How well do first-principles methods describe C18H20N4O4 (P1)?

Volume: calculated: r2SCAN+rVV10 8.73 Å³/atom | lab: 9.30 Å³/atom (100 K, diffraction)